GGA-PBEsol predicts that ZrAl₂SrO₆ (#123) has a lattice constant a of 3.679 Å, a lattice constant c of 7.378 Å, a density of 5.467 g/cm³ and a mean distance to the nearest neighbour of 1.978 Å.
HSE06+D3 predicts that C₅H₄O₃ (#14) (at 2 GPa) has a lattice constant a of 4.939 Å, a lattice constant b of 5.647 Å, a lattice constant c of 15.19 Å, a density of 1.760 g/cm³, a mean distance to the nearest neighbour of 1.138 Å and a shortest distance from C to its first shell of neighbours of 1.073 Å. In experiments on C5H4O3 (P21/c), a = 5.189, b = 5.886, c = 16.223 Å (293 K, on the paper's own axes).
HSE06 gives zircon-type VYbO₄ a lattice constant a of 7.002 Å, a lattice constant c of 6.193 Å, a density of 6.301 g/cm³ and a mean distance to the nearest neighbour of 1.788 Å. When VYbO4 (I41/amd) is measured, a = 7.043, c = 6.248 Å (zircon).
r²SCAN predicts that zeta′-SnAu₅ (-1.5% biaxial strain in the (11-20) plane) has a lattice constant a of 5.105 Å, a lattice constant c of 14.31 Å, a density of 16.71 g/cm³, a mean distance to the nearest neighbour of 2.901 Å, a shortest distance from Sn to its first shell of neighbours of 2.919 Å and a longest distance from Sn to its first shell of neighbours of 3.025 Å. In the lab, unstrained SnAu5 (ζ', hcp, R32) shows a density of 17.08 g/cm³. In the lab, unstrained SnAu5 (R32) shows a = 5.092, c = 14.333 Å (diffraction).
GGA-PBEsol gives GaNi₂Fe (#123) a lattice constant a of 3.573 Å, a lattice constant c of 3.539 Å, a density of 8.926 g/cm³ and a mean distance to the nearest neighbour of 2.515 Å.
r²SCAN gives Y2Ag (P-62m) a lattice constant a of 7.579 Å, a lattice constant c of 4.985 Å, a density of 5.739 g/cm³, a mean distance to the nearest neighbour of 2.932 Å, a shortest distance from Y to its first shell of neighbours of 2.827 Å and a longest distance from Y to its first shell of neighbours of 3.993 Å.
GGA-PBEsol predicts that In₃PSb₂ (#8) (remark: doubtful: the cells may differ in a second way, such as a distortion that only some of them made, so their differences needn't come from the stated change) has a lattice constant a of 6.350 Å and a β of the conventional cell of 95.89 °.
r²SCAN gives Cu₂MoTi₅ (#139) a lattice constant a of 4.462 Å, a lattice constant c of 12.33 Å, a density of 6.256 g/cm³ and a mean distance to the nearest neighbour of 2.695 Å.
r²SCAN gives YZr4O10 (I4/m) a lattice constant a of 8.143 Å, a lattice constant c of 5.151 Å, a density of 5.967 g/cm³, a mean distance to the nearest neighbour of 2.206 Å, a shortest distance from Zr to its first shell of neighbours of 2.193 Å and a longest distance from Zr to its first shell of neighbours of 2.234 Å.
r²SCAN gives InCuPdZr (#216) a lattice constant a of 6.497 Å, a density of 9.105 g/cm³ and a mean distance to the nearest neighbour of 2.813 Å.
r²SCAN predicts that SnSeO₅ (#15) has a lattice constant a of 6.996 Å, a lattice constant b of 8.791 Å, a lattice constant c of 7.185 Å, a density of 4.582 g/cm³, a mean distance to the nearest neighbour of 1.733 Å and a β of the conventional cell of 114.4 °.
r²SCAN predicts that Cu₄MgP₂ (#136) has a lattice constant a of 7.135 Å, a lattice constant c of 3.723 Å, a density of 5.966 g/cm³ and a mean distance to the nearest neighbour of 2.343 Å.
r²SCAN gives TiRuBi₂O₆ (#12) (at 4 GPa) a lattice constant a of 5.910 Å, a lattice constant b of 5.403 Å, a lattice constant c of 7.756 Å, a density of 8.914 g/cm³, a mean distance to the nearest neighbour of 2.026 Å and a shortest distance from O to its first shell of neighbours of 1.908 Å.
GGA-PBEsol gives OsU₂C₂ (#139) a lattice constant a of 3.412 Å, a lattice constant c of 12.35 Å, a density of 15.94 g/cm³, a mean distance to the nearest neighbour of 2.180 Å, a shortest distance from C to its first shell of neighbours of 2.121 Å and a longest distance from C to its first shell of neighbours of 2.436 Å. When it is measured, a = 3.46, c = 12.58 Å (filled MoSi2 type).
GGA-PBEsol predicts that GdTiO3 (P63/mmc) has a lattice constant a of 3.538 Å, a lattice constant c of 11.86 Å, a density of 6.541 g/cm³ and a mean distance to the nearest neighbour of 2.030 Å.
r²SCAN gives Hg₆Mg₂Sr (#71) (+2.4% biaxial strain in the (001) plane) a lattice constant a of 3.966 Å, a lattice constant b of 8.516 Å, a lattice constant c of 13.67 Å, a density of 9.640 g/cm³, a mean distance to the nearest neighbour of 2.936 Å and a shortest distance from Hg to its first shell of neighbours of 2.851 Å.
r2SCAN+D3(BJ) predicts that thiourea (CH₄N₂S) phase VI (at 1.5 GPa) has a lattice constant a of 6.834 Å, a lattice constant b of 24.47 Å, a lattice constant c of 5.459 Å, a density of 1.661 g/cm³, a mean distance to the nearest neighbour of 1.140 Å and a shortest distance from N to its first shell of neighbours of 1.011 Å.
r²SCAN gives Zr4N2O5 (I4cm) (-2% biaxial strain in the (110) plane) a lattice constant a of 10.20 Å, a lattice constant c of 9.888 Å, a density of 6.115 g/cm³, a mean distance to the nearest neighbour of 2.138 Å, a shortest distance from O to its first shell of neighbours of 2.119 Å and a longest distance from O to its first shell of neighbours of 2.327 Å.
GGA-PBEsol gives Ni₃Co₇Fe₂ (#8) a lattice constant a of 12.85 Å, a lattice constant b of 2.455 Å, a lattice constant c of 8.013 Å, a density of 9.203 g/cm³, a mean distance to the nearest neighbour of 2.439 Å and a β of the conventional cell of 90.13 °.
HSE06 gives VMnKF₆ (#149) (-2% biaxial strain in the (0001) plane) a lattice constant a of 5.387 Å, a lattice constant c of 5.771 Å, a density of 2.965 g/cm³, a mean distance to the nearest neighbour of 2.045 Å, a shortest distance from F to its first shell of neighbours of 1.944 Å and a longest distance from F to its first shell of neighbours of 2.118 Å.
r²SCAN predicts that NiV₂Ta₃ (#65) has a lattice constant a of 4.510 Å, a lattice constant b of 12.82 Å, a lattice constant c of 3.155 Å, a density of 12.81 g/cm³ and a mean distance to the nearest neighbour of 2.649 Å.
r²SCAN predicts that ordered Si₀.₂₅Ge₀.₇₅ (#156) (+3% biaxial strain in the (0001) plane) has a lattice constant a of 4.076 Å, a lattice constant c of 12.89 Å, a density of 4.405 g/cm³, a mean distance to the nearest neighbour of 2.443 Å, a shortest distance from Si to its first shell of neighbours of 2.406 Å and a longest distance from Si to its first shell of neighbours of 2.457 Å.
HSE06 gives In2HfBr2I4 (C2/m) (-3% biaxial strain in the (100) plane) a lattice constant a of 13.57 Å, a lattice constant b of 7.908 Å, a lattice constant c of 7.911 Å, a density of 5.114 g/cm³, a mean distance to the nearest neighbour of 2.887 Å and a shortest distance from Hf to its first shell of neighbours of 2.576 Å.
r²SCAN gives In₃MgBa (#119) (at 2 GPa) a lattice constant a of 4.759 Å, a lattice constant c of 12.44 Å, a density of 5.968 g/cm³, a mean distance to the nearest neighbour of 3.030 Å, a shortest distance from In to its first shell of neighbours of 2.829 Å and a longest distance from In to its first shell of neighbours of 2.921 Å.